First-principles data

According to SevenNet-l3i5 (machine-learned potential), Sc<sub>3</sub>Sb<sub>2</sub>S in P-3m1, No. 164 has an elastic stiffness constant C<sub>44</sub> of 45.14 GPa, a VRH Poisson's ratio of 0.313, a speed of sound (longitudinal, polycrystalline) of 4.894 km/s, a transverse acoustic velocity v<sub>T</sub> in polycrystalline form of 2.554 km/s and a Debye temperature Θ<sub>D</sub> from the average sound velocity of 299.8 K.
At the PET-OMAD-S (machine-learned potential) level, Ti<sub>2</sub>InS in R3m, No. 160 shows an elastic stiffness constant C<sub>44</sub> of 71.35 GPa, a VRH Poisson's ratio of 0.275, a speed of sound (longitudinal, polycrystalline) of 5.492 km/s, a transverse acoustic velocity v<sub>T</sub> in polycrystalline form of 3.061 km/s and a Debye temperature Θ<sub>D</sub> from the average sound velocity of 393.2 K.
At the MACE-MPA-0 (machine-learned potential) level, Ir2CoNi in I-4m2 shows an elastic stiffness constant C<sub>44</sub> of 165.1 GPa, a VRH Poisson's ratio of 0.289, a speed of sound (longitudinal, polycrystalline) of 5.412 km/s, a transverse acoustic velocity v<sub>T</sub> in polycrystalline form of 2.948 km/s and a Debye temperature Θ<sub>D</sub> from the average sound velocity of 418.2 K.
At the WC level, Ca<sub>3</sub>PClI<sub>2</sub> in P4/mmm, No. 123 shows an elastic stiffness constant C<sub>44</sub> of 14.63 GPa, a VRH Poisson's ratio of 0.242, a speed of sound (longitudinal, polycrystalline) of 4.417 km/s, a transverse acoustic velocity v<sub>T</sub> in polycrystalline form of 2.577 km/s and a Debye temperature Θ<sub>D</sub> from the average sound velocity of 272.8 K.
According to PBEsol, zinc oxide has an elastic stiffness constant C<sub>44</sub> of 36.03 GPa, a VRH Poisson's ratio of 0.373, a speed of sound (longitudinal, polycrystalline) of 5.884 km/s, a transverse acoustic velocity v<sub>T</sub> in polycrystalline form of 2.651 km/s and a Debye temperature Θ<sub>D</sub> from the average sound velocity of 391.2 K. Experiment gives it a C44 of 42.3 GPa (single crystal), a Poisson's ratio of 0.353 (wurtzite, single crystal, average computed from measured stiffnesses), a longitudinal speed of sound of 6.4 km/s (300 K), a transverse speed of sound of 2.945 km/s (300 K) and a Debye temperature of 416 K (wurtzite, extrapolated to 0 K).
According to PBEsol, Ba<sub>2</sub>TeH<sub>2</sub> in I4/mmm, No. 139 has an elastic stiffness constant C<sub>44</sub> of 18.24 GPa, a VRH Poisson's ratio of 0.272, a speed of sound (longitudinal, polycrystalline) of 3.342 km/s, a transverse acoustic velocity v<sub>T</sub> in polycrystalline form of 1.871 km/s and a Debye temperature Θ<sub>D</sub> from the average sound velocity of 210.0 K.
At the MACE-MPA-0 (machine-learned potential) level, Ag6TeO6 in R-3 shows an elastic stiffness constant C<sub>44</sub> of 19.97 GPa, a VRH Poisson's ratio of 0.376, a speed of sound (longitudinal, polycrystalline) of 3.101 km/s, a transverse acoustic velocity v<sub>T</sub> in polycrystalline form of 1.383 km/s and a Debye temperature Θ<sub>D</sub> from the average sound velocity of 186.9 K.
According to SevenNet-l3i5 (machine-learned potential), BaPdInGa in R3m, No. 160 has an elastic stiffness constant C<sub>44</sub> of 14.68 GPa, a VRH Poisson's ratio of 0.341, a speed of sound (longitudinal, polycrystalline) of 3.288 km/s, a transverse acoustic velocity v<sub>T</sub> in polycrystalline form of 1.616 km/s and a Debye temperature Θ<sub>D</sub> from the average sound velocity of 178.7 K.
According to PET-OMAD-S+D3(BJ) (machine-learned potential), rhombohedral BiI3 in R-3 has an elastic stiffness constant C<sub>44</sub> of 9.59 GPa and a VRH Poisson's ratio of 0.284.
At the PBEsol level, Rb3K2CuP2 in R-3m shows an elastic stiffness constant C<sub>44</sub> of 5.21 GPa, a VRH Poisson's ratio of 0.295, a speed of sound (longitudinal, polycrystalline) of 3.208 km/s, a transverse acoustic velocity v<sub>T</sub> in polycrystalline form of 1.728 km/s and a Debye temperature Θ<sub>D</sub> from the average sound velocity of 184.9 K.
According to PET-OMat-S (machine-learned potential), HgSnBi<sub>2</sub> in R-3m, No. 166 (remark: doubtful: it relaxed to a cell whose proportions differ from the given one's by over 8%) has an elastic stiffness constant C<sub>44</sub> of 11.50 GPa, a VRH Poisson's ratio of 0.407, a speed of sound (longitudinal, polycrystalline) of 2.227 km/s, a transverse acoustic velocity v<sub>T</sub> in polycrystalline form of 0.880 km/s and a Debye temperature Θ<sub>D</sub> from the average sound velocity of 94.18 K.
At the MACE-MPA-0 (machine-learned potential) level, Ti<sub>6</sub>Bi<sub>2</sub>P in P-62m, No. 189 shows an elastic stiffness constant C<sub>44</sub> of 72.83 GPa, a VRH Poisson's ratio of 0.285, a speed of sound (longitudinal, polycrystalline) of 5.003 km/s, a transverse acoustic velocity v<sub>T</sub> in polycrystalline form of 2.744 km/s and a Debye temperature Θ<sub>D</sub> from the average sound velocity of 347.5 K.
According to EAM (force field), Ta<sub>3</sub>Mo<sub>2</sub> in I4/mmm, No. 139 has an elastic stiffness constant C<sub>44</sub> of 95.06 GPa, a VRH Poisson's ratio of 0.328, a speed of sound (longitudinal, polycrystalline) of 4.719 km/s, a transverse acoustic velocity v<sub>T</sub> in polycrystalline form of 2.389 km/s and a Debye temperature Θ<sub>D</sub> from the average sound velocity of 310.2 K.
According to SevenNet-0 (machine-learned potential), melilite-type Sr<sub>2</sub>CdGe<sub>2</sub>OS<sub>6</sub> has an elastic stiffness constant C<sub>44</sub> of 11.45 GPa, an ω<sub>max</sub>(Γ) of the simulation cell of 605.2 cm^-1, a VRH Poisson's ratio of 0.329, a speed of sound (longitudinal, polycrystalline) of 3.989 km/s, a transverse acoustic velocity v<sub>T</sub> in polycrystalline form of 2.012 km/s and a Debye temperature Θ<sub>D</sub> from the average sound velocity of 229.8 K.
According to MACE-MPA-0 (machine-learned potential), Mn6BSi2 in P-62m has an elastic stiffness constant C<sub>44</sub> of 142.7 GPa, an ω<sub>max</sub>(Γ) of the simulation cell of 627.7 cm^-1, a VRH Poisson's ratio of 0.231, a speed of sound (longitudinal, polycrystalline) of 6.285 km/s, a transverse acoustic velocity v<sub>T</sub> in polycrystalline form of 3.719 km/s and a Debye temperature Θ<sub>D</sub> from the average sound velocity of 552.5 K.
According to PET-OMAD-S (machine-learned potential), Ti<sub>2</sub>PdGe<sub>2</sub> in P4/mbm, No. 127 has an elastic stiffness constant C<sub>44</sub> of 91.29 GPa, an ω<sub>max</sub>(Γ) of the simulation cell of 315.9 cm^-1, a VRH Poisson's ratio of 0.298, a speed of sound (longitudinal, polycrystalline) of 5.462 km/s, a transverse acoustic velocity v<sub>T</sub> in polycrystalline form of 2.929 km/s and a Debye temperature Θ<sub>D</sub> from the average sound velocity of 391.6 K.
According to PET-OMat-S (machine-learned potential), Y2Co2Ga in P4/mbm has an elastic stiffness constant C<sub>44</sub> of 45.99 GPa, an ω<sub>max</sub>(Γ) of the simulation cell of 244.2 cm^-1, a VRH Poisson's ratio of 0.303, a speed of sound (longitudinal, polycrystalline) of 4.613 km/s, a transverse acoustic velocity v<sub>T</sub> in polycrystalline form of 2.450 km/s and a Debye temperature Θ<sub>D</sub> from the average sound velocity of 308.0 K.
According to AM05, scandium oxide in R-3c, No. 167 has an elastic stiffness constant C<sub>44</sub> of 86.75 GPa, a VRH Poisson's ratio of 0.299, a speed of sound (longitudinal, polycrystalline) of 8.620 km/s, a transverse acoustic velocity v<sub>T</sub> in polycrystalline form of 4.617 km/s and a Debye temperature Θ<sub>D</sub> from the average sound velocity of 678.9 K. In experiments on Sc2O3 (Ia-3), the Poisson's ratio is 0.288 (polycrystal, 99.8% dense, ultrasonic pulse-echo), the longitudinal speed of sound is 8.803 km/s (polycrystal, 99.8% dense, ultrasonic pulse-echo) and the transverse speed of sound is 4.8 km/s (at room temperature, by ultrasonic pulse-echo, on a polycrystal).
At the Stillinger-Weber (force field) level, ordered Hg<sub>0.5</sub>Zn<sub>0.5</sub>Te in I-42d, No. 122 shows an elastic stiffness constant C<sub>44</sub> of 21.22 GPa, a VRH Poisson's ratio of 0.340, a speed of sound (longitudinal, polycrystalline) of 3.159 km/s, a transverse acoustic velocity v<sub>T</sub> in polycrystalline form of 1.556 km/s and a Debye temperature Θ<sub>D</sub> from the average sound velocity of 165.7 K.
According to PET-OMat-S (machine-learned potential), D019 WIr<sub>3</sub> has an elastic stiffness constant C<sub>44</sub> of 170.0 GPa, a VRH Poisson's ratio of 0.258, a speed of sound (longitudinal, polycrystalline) of 5.291 km/s, a transverse acoustic velocity v<sub>T</sub> in polycrystalline form of 3.022 km/s and a Debye temperature Θ<sub>D</sub> from the average sound velocity of 408.1 K.
According to PET-OMAD-S (machine-learned potential), Hf3Ir3GaGe2 in P-62m has an elastic stiffness constant C<sub>44</sub> of 85.37 GPa, a VRH Poisson's ratio of 0.308, a speed of sound (longitudinal, polycrystalline) of 4.478 km/s, a transverse acoustic velocity v<sub>T</sub> in polycrystalline form of 2.358 km/s and a Debye temperature Θ<sub>D</sub> from the average sound velocity of 310.9 K.
At the SevenNet-l3i5 (machine-learned potential) level, La<sub>4</sub>PSe<sub>2</sub>S in I4/mmm, No. 139 shows an elastic stiffness constant C<sub>44</sub> of 17.32 GPa, an ω<sub>max</sub>(Γ) of the simulation cell of 239.3 cm^-1, an E<sub>mix</sub> (ref. La<sub>4</sub>PSe<sub>3</sub> and La<sub>4</sub>PS<sub>3</sub>, both I4/mmm) of 15.06 meV per atom, a VRH Poisson's ratio of 0.305, a speed of sound (longitudinal, polycrystalline) of 4.405 km/s and a transverse acoustic velocity v<sub>T</sub> in polycrystalline form of 2.334 km/s.
At the PET-OMat-S (machine-learned potential) level, Al<sub>2</sub>SiS in I-42d, No. 122 shows an elastic stiffness constant C<sub>44</sub> of 44.92 GPa, a VRH Poisson's ratio of 0.268, a speed of sound (longitudinal, polycrystalline) of 7.226 km/s, a transverse acoustic velocity v<sub>T</sub> in polycrystalline form of 4.071 km/s and a Debye temperature Θ<sub>D</sub> from the average sound velocity of 480.9 K.
At the SevenNet-l3i5 (machine-learned potential) level, Cu2ZrF8 in I422 shows an elastic stiffness constant C<sub>44</sub> of 31.58 GPa and a VRH Poisson's ratio of 0.263.